Simulation summary

In the lab, NaNbO3 (Pbcm) shows a band gap of 3.28 eV (approximate). We ran TPSSh on NaNbO3 in R3c and found that its theoretical max. energy gap near EF is 3.659 eV and its theoretical gap between the highest occupied and lowest unoccupied levels is 3.659 eV.
We ran r2SCANh on ZnCr₂SnO₆ in R3 and found that its theoretical max. energy gap near EF is 3.552 eV, its theoretical gap between the highest occupied and lowest unoccupied levels is 3.552 eV and its maximum local spin moment is 2.617 Bohr magnetons.
We ran DD-r2SCANH on Sc₃AlO₆ in Cmc2₁ and found that its theoretical max. energy gap near EF is 7.054 eV and its theoretical gap between the highest occupied and lowest unoccupied levels is 7.054 eV.
When the point defect Sb(P) in LiAuP₂ in C2/m (5% Sb) is calculated with HSE06, the theoretical max. energy gap near EF is 0.752 eV and the theoretical gap between the highest occupied and lowest unoccupied levels is 0.752 eV.
We ran HSE06 on Mg2CdZn3S6 in Cm and found that its theoretical max. energy gap near EF is 3.262 eV and its theoretical gap between the highest occupied and lowest unoccupied levels is 3.262 eV.
We ran SCAN+rVV10 on Sb substituting for Bi in Cs2Rb2HgBi2 in R-3m (25% Sb) and found that its theoretical max. energy gap near EF is 0.556 eV and its theoretical gap between the highest occupied and lowest unoccupied levels is 0.556 eV.
We ran r2SCAN+D3(BJ) on the point defect In(Ga) (site 2 of 2) in CaGa₄O₇ in C2/c (1 in 8) and found that its theoretical max. energy gap near EF is 3.020 eV and its theoretical gap between the highest occupied and lowest unoccupied levels is 3.020 eV.
As measured, ZnO2 (Pa-3) has a band gap of 4.5 eV (nanostructure, optical measurement). We ran HSE06 on ZnO₂ (zinc peroxide) in Pa3̄ and found that its theoretical max. energy gap near EF is 4.513 eV and its theoretical gap between the highest occupied and lowest unoccupied levels is 4.513 eV.
We ran HSE06 on Cs₂Li₂ThSe₄ in C2/m and found that its theoretical max. energy gap near EF is 2.777 eV and its theoretical gap between the highest occupied and lowest unoccupied levels is 2.777 eV.
Measurements on undoped Zn3P2 (P42/nmc) find a band gap of 1.5 eV. We ran HSE06 on the point defect Cl(P) (site 1 of 3) in tetragonal zinc phosphide (1 in 16) and found that its theoretical max. energy gap near EF is 0.804 eV and its theoretical gap between the highest occupied and lowest unoccupied levels is 0.000 eV.
When the neutral point defect V(Se) (site 7 of 7) in Cd₄Zn₄SSe₇ in P3m1 (48-atom cell) is calculated with LC-ωPBE, the theoretical max. energy gap near EF is 6.187 eV and the theoretical gap between the highest occupied and lowest unoccupied levels is 6.187 eV.
Experiment gives undoped Cu2SiS3 (Cc) a band gap of 2.56 eV (powder). We ran HSE06 on the point defect Bi(Si) in monoclinic Cu₂SiS₃ (1 in 6) and found that its theoretical max. energy gap near EF is 2.168 eV and its theoretical gap between the highest occupied and lowest unoccupied levels is 0.000 eV.
We ran LDA on I substituting for Br in CsBrF6 in R-3m (1 in 4) and found that its theoretical max. energy gap near EF is 3.326 eV and its theoretical gap between the highest occupied and lowest unoccupied levels is 3.326 eV.
We ran HSE06 on the neutral point defect Hg(S) (next to 4 Zn) in HgZn₅S₃Se₃ in Pm (24-atom cell) and found that its theoretical max. energy gap near EF is 1.403 eV.
When the point defect Bi(Sn) in antiperovskite Ca₃SnO in Pm3̄m (25% Bi) is calculated with r2SCAN, the theoretical max. energy gap near EF is 0.294 eV and the theoretical gap between the highest occupied and lowest unoccupied levels is 0.000 eV.
We ran r2SCAN+rVV10 on YTl₂InBr₆ in R3 (remark: doubtful: it relaxed to a cell whose proportions differ from the given one's by over 8%) and found that its theoretical max. energy gap near EF is 2.868 eV and its theoretical gap between the highest occupied and lowest unoccupied levels is 2.868 eV.
When the neutral point defect Mo(Se) (site 4 of 4) in Mo₄SSe₄Te₃ in Cm (24-atom cell) is calculated with r2SCAN, the theoretical max. energy gap near EF is 0.337 eV and the theoretical gap between the highest occupied and lowest unoccupied levels is 0.337 eV.
We ran HSE06 on a neutral Se vacancy (site 1 of 2) in Tl2Cu2SnSe4 in Fmm2 (36-atom cell) and found that its theoretical max. energy gap near EF is 0.948 eV and its theoretical gap between the highest occupied and lowest unoccupied levels is 0.948 eV.
We ran evGW@r2SCAN on the point defect Pb(Ga) in Ga₂Si₂O₇ in P2₁/c (1 in 8) and found that its theoretical max. energy gap near EF is 2.788 eV and its theoretical gap between the highest occupied and lowest unoccupied levels is 2.699 eV.
Measurements on undoped Sr3V2O8 (R-3m) find a band gap of 3.45 eV (powder, 295 K, UV-visible diffuse reflectance). We ran PBEsol on the point defect Ce(V) in palmierite-type strontium orthovanadate (1 in 4) and found that its theoretical max. energy gap near EF is 1.829 eV and its theoretical gap between the highest occupied and lowest unoccupied levels is 0.000 eV.
We ran r2SCAN on In4AlP2As3 in Cm and found that its theoretical max. energy gap near EF is 0.611 eV and its theoretical gap between the highest occupied and lowest unoccupied levels is 0.611 eV.
When Al substituting for B in SrB2PtO6 in R-3 (1 in 8) is calculated with LMBJ, the theoretical max. energy gap near EF is 2.858 eV and the theoretical gap between the highest occupied and lowest unoccupied levels is 2.858 eV.
When Hg substituting for Ga in InGaWO6 in P-421m (1 in 4) is calculated with r2SCAN+rVV10, the theoretical max. energy gap near EF is 1.544 eV and the theoretical gap between the highest occupied and lowest unoccupied levels is 0.000 eV.
We ran rVV10 on the neutral point defect V(Te) (next to 3 Ge) in Ge₂Bi₂S₂Te₃ in R3m (36-atom cell) and found that its theoretical max. energy gap near EF is 0.209 eV and its theoretical gap between the highest occupied and lowest unoccupied levels is 0.059 eV.
Measurements on SrTiO3 (perovskite, I4/mcm) find a band gap of 3.25 eV (single crystal, 8 K, time-gated photoluminescence). We ran HISS on F substituting for O (6-fold site) in tetragonal SrTiO3 in I4/mcm (1 in 24) (remark: doubtful) and found that its theoretical max. energy gap near EF is 3.863 eV, its theoretical gap between the highest occupied and lowest unoccupied levels is 0.000 eV, its M_tot per cell is 0.500 Bohr magnetons and its maximum local spin moment is 0.055 Bohr magnetons.
When the neutral point defect Ti(Zr) (8-fold site) in Zr₃TiO₈ in I4̄2m (24-atom cell) is calculated with HSE06, the theoretical max. energy gap near EF is 3.991 eV and the theoretical gap between the highest occupied and lowest unoccupied levels is 3.991 eV.
When MgHgZn₂Te₄ in R3m is calculated with PBEsol, the theoretical max. energy gap near EF is 0.495 eV and the theoretical gap between the highest occupied and lowest unoccupied levels is 0.495 eV.
When Hf₃TiO₈ in Pm is calculated with HSE06, the theoretical max. energy gap near EF is 3.940 eV and the theoretical gap between the highest occupied and lowest unoccupied levels is 3.940 eV.
When ScAg₃As₂O₇N in Cm (close pair) is calculated with GW (G0W0@r2SCAN) (remark: doubtful), the theoretical max. energy gap near EF is 0.895 eV and the theoretical gap between the highest occupied and lowest unoccupied levels is 0.895 eV.
When the point defect Bi(Se) in MgTl₂SiSe₄ in I4̄2m (1 in 16) is calculated with HSE06 (remark: doubtful: a hybrid seldom loses a moment, so this one has probably kept a false state from its start), the theoretical max. energy gap near EF is 0.427 eV, the theoretical gap between the highest occupied and lowest unoccupied levels is 0.000 eV, the M_tot per cell is 0.000 Bohr magnetons and the maximum local spin moment is 0.000 Bohr magnetons.
When the point defect Ta(V) in CaV₂O₆ (calcium metavanadate) in C2/m (1 in 6) is calculated with revTPSS, the theoretical max. energy gap near EF is 2.895 eV and the theoretical gap between the highest occupied and lowest unoccupied levels is 2.895 eV.
When NaSrCuF₆ in P312 is calculated with HSE06, the theoretical max. energy gap near EF is 4.627 eV, the theoretical gap between the highest occupied and lowest unoccupied levels is 4.109 eV and the maximum local spin moment is 1.229 Bohr magnetons.